[r2SCAN] Al3PtPd3Si (space group R3, No. 146): volume = 14.3 Å³/atom
[r2SCAN] NaMgBN2 (space group I-4m2): volume = 12.4 Å³/atom
[r²SCAN+rVV10] In4Te3 (space group Pnnm): volume = 32.1 Å³/atom; vs experimental value: volume = 31.62 Å³/atom (diffraction)
[r2SCAN] ZrMnAs (space group F-43m): volume = 18.2 Å³/atom